Compound  Symmetry  observed  Functional  Remark  Result
gallium scandium chloride (GaScCl6)  R3, no. 146  -  PET-OMat-S+D3(BJ) (machine-learned potential)  -  C44 4.18 GPa
tantalum niobium carbide (Ta2NbC3)  P-3m1, no. 164  -  MACE-MPA-0 (machine-learned potential)  -  C44 233.0 GPa
magnesium zinc selenide (MgZnSe2)  P3m1, no. 156  -  PET-OMat-S (machine-learned potential)  -  C44 16.59 GPa; ν_VRH 0.323; isotropic aggregate VP 4.296 km/s; polycrystalline transverse sound velocity 2.196 km/s; Debye characteristic temperature from elastic data 249.5 K
K-Sr-Bi compound K5Sr2Bi3  I4/mmm, no. 139  -  DFT-PBEsol  -  C44 10.10 GPa; ν_VRH 0.245; isotropic aggregate VP 2.700 km/s; polycrystalline transverse sound velocity 1.569 km/s; Debye characteristic temperature from elastic data 147.0 K
V4HfCN4  R3m  -  MACE-MPA-0 (machine-learned potential)  -  C44 113.9 GPa; ν_VRH 0.311; isotropic aggregate VP 7.062 km/s; polycrystalline transverse sound velocity 3.701 km/s; Debye characteristic temperature from elastic data 583.7 K
In2ScAlN4  P3m1  -  PET-MAD-S 1.6 (machine-learned potential)  -  C44 54.83 GPa
BiSbSe2Te  R3m, no. 160  -  PET-OMat-S+D3(BJ) (machine-learned potential)  -  C44 23.55 GPa
tantalum niobium phosphide (Ta2Nb3P5)  P-6m2, no. 187  -  PET-MAD-S 1.6 (machine-learned potential)  -  C44 163.8 GPa
bismuth ruthenium iron oxide (Bi2RuFeO6)  R3, no. 146  -  MACE-MPA-0 (machine-learned potential)  -  C44 45.67 GPa; ν_VRH 0.329; isotropic aggregate VP 4.280 km/s; polycrystalline transverse sound velocity 2.161 km/s; Debye characteristic temperature from elastic data 306.8 K
PbZnTe2  R-3m  -  MACE-MPA-0 (machine-learned potential)  -  C44 18.28 GPa
barium strontium hafnium oxide (BaSr2Hf3O9)  P-3m1, no. 164  -  SevenNet-0 (machine-learned potential)  -  C44 104.2 GPa; ν_VRH 0.261; isotropic aggregate VP 6.183 km/s; polycrystalline transverse sound velocity 3.518 km/s; Debye characteristic temperature from elastic data 478.4 K
W-Mn-Fe compound W2MnFe  P4/mmm, no. 123  -  PET-OMat-S (machine-learned potential)  -  C44 103.5 GPa; ν_VRH 0.388; isotropic aggregate VP 4.590 km/s; polycrystalline transverse sound velocity 1.964 km/s; Debye characteristic temperature from elastic data 277.1 K
β-magnesium arsenide  P-3m1, no. 164  -  SevenNet-0 (machine-learned potential)  -  C44 19.11 GPa; ν_VRH 0.357; isotropic aggregate VP 4.667 km/s; polycrystalline transverse sound velocity 2.198 km/s; Debye characteristic temperature from elastic data 263.9 K
trigonal Te  P3221  C44 = 32.7 GPa (trigonal, single crystal, 298 K), Poisson's ratio = 0.33 (hexagonal), longitudinal speed of sound = 2610 m/s (hexagonal, 293 K), transverse speed of sound = 1.41 km/s (polycrystal, 98% dense, ultrasonic pulse-echo), Debye temperature = 153 K (low-temperature value)  PBE+D3  -  C44 43.31 GPa; ν_VRH 0.221; isotropic aggregate VP 3.164 km/s; polycrystalline transverse sound velocity 1.893 km/s; Debye characteristic temperature from elastic data 193.6 K
K6ZnTe4  P63mc  -  PET-MAD-S 1.6 (machine-learned potential)  -  C44 9.98 GPa; ν_VRH 0.292; isotropic aggregate VP 2.910 km/s; polycrystalline transverse sound velocity 1.577 km/s; Debye characteristic temperature from elastic data 154.8 K
tantalum molybdenum nitride (TaMo2N3)  P-6m2, no. 187  -  PET-OMat-S (machine-learned potential)  -  C44 261.7 GPa
Cd-Au compound Cd2Au  I4/mcm, no. 140  -  MACE-MPA-0 (machine-learned potential)  doubtful: the cell is unstable against strain in DFT  C44 8.06 GPa
Ir-Cu-Al compound IrCuAl  F-43m, no. 216  -  DFT-PBEsol  -  C44 7.36 GPa; ħω_p (directional average) 4.587 eV; ν_VRH 0.476; isotropic aggregate VP 4.191 km/s; polycrystalline transverse sound velocity 0.901 km/s; Debye characteristic temperature from elastic data 124.6 K
In2NP  P-4m2  -  PBE+D3(BJ)  -  C44 41.32 GPa; ν_VRH 0.326; calculated Vickers hardness (empirical relation) 5.186 GPa; isotropic aggregate VP 4.891 km/s; polycrystalline transverse sound velocity 2.485 km/s; Debye characteristic temperature from elastic data 303.0 K
Sr-Hf-Cu compound SrHfCu10  P6/mmm, no. 191  -  DFT-PBEsol  -  C44 45.48 GPa; ν_VRH 0.334; isotropic aggregate VP 4.605 km/s; polycrystalline transverse sound velocity 2.299 km/s; Debye characteristic temperature from elastic data 317.0 K
L12 NbRu3  Pm-3m, no. 221  -  DFT-PBE  -  C44 174.0 GPa; ν_VRH 0.295; isotropic aggregate VP 6.363 km/s; polycrystalline transverse sound velocity 3.430 km/s; Debye characteristic temperature from elastic data 464.2 K
face-centered cubic ruthenium  -  Ru (P63/mmc): longitudinal speed of sound = 6530 m/s, transverse speed of sound = 3668 m/s (polycrystal, 293 K), Debye temperature = 600 K (0 K); Ru (hcp, P63/mmc): Poisson's ratio = 0.25 (298 K, annealed)  DFT-PBE  -  C44 239.6 GPa; ν_VRH 0.249; isotropic aggregate VP 6.716 km/s; polycrystalline transverse sound velocity 3.882 km/s; Debye characteristic temperature from elastic data 534.8 K
platinum  -  C44 = 76.5 GPa (single crystal, 300 K)  revTPSS  -  C44 83.33 GPa
nickel(II) oxide  R-3m, no. 166  ordered moment = 2 μB (rhombohedral, for Ni, neutron diffraction), Poisson's ratio = 0.278 (trigonal, single crystal, 296 K, Hill average from single-crystal constants, ultrasonic pulse), longitudinal speed of sound = 6.58 km/s (trigonal, single crystal, 296 K, Hill average from single-crystal constants, ultrasonic pulse), transverse speed of sound = 3.614 km/s (trigonal, single crystal, 300 K, Hill average from single-crystal constants, ultrasonic pulse), Debye temperature = 571.8 K (trigonal, single crystal, 300 K, from elastic constants, ultrasonic pulse)  WC  -  C44 99.73 GPa; largest local magnetic moment (spin contribution) 1.300 Bohr magnetons; ν_VRH 0.345; isotropic aggregate VP 6.720 km/s; polycrystalline transverse sound velocity 3.269 km/s; Debye characteristic temperature from elastic data 529.0 K